Calculated properties

scandium indium gallium nitride (Sc₂InGaN₄) (No. 160) by r²SCAN → cell volume per atom 11.3 Å³ per atom
cobalt zinc tin oxide (CoZnSn₂O₆) (No. 146) by SevenNet-l3i5 (machine-learned potential) → cell volume per atom 11.9 Å³ per atom
silver zinc lead sulfide (Ag₂ZnPbS₄) (No. 82) by ωB97X → cell volume per atom 24.2 Å³ per atom
ZrAgInSn intermetallic (No. 47) by PBEsol → cell volume per atom 20.4 Å³ per atom
Ta₂W₂Ru intermetallic (No. 139) by optB86b-vdW → cell volume per atom 16.2 Å³ per atom
MgCu2Te2 (R-3m) by PET-OMAD-S (machine-learned potential) → cell volume per atom 21.5 Å³ per atom
C54 TiSi₂, +2% (010) biaxial strain by LDA → cell volume per atom 14.1 Å³ per atom [experiment: unstrained TiSi2 (Fddd): volume 14.14 Å³/atom (diffraction)]
lanthanum silver silicide (LaAgSi) (No. 109), -2.4% (001) biaxial strain by HSE06 → cell volume per atom 23.1 Å³ per atom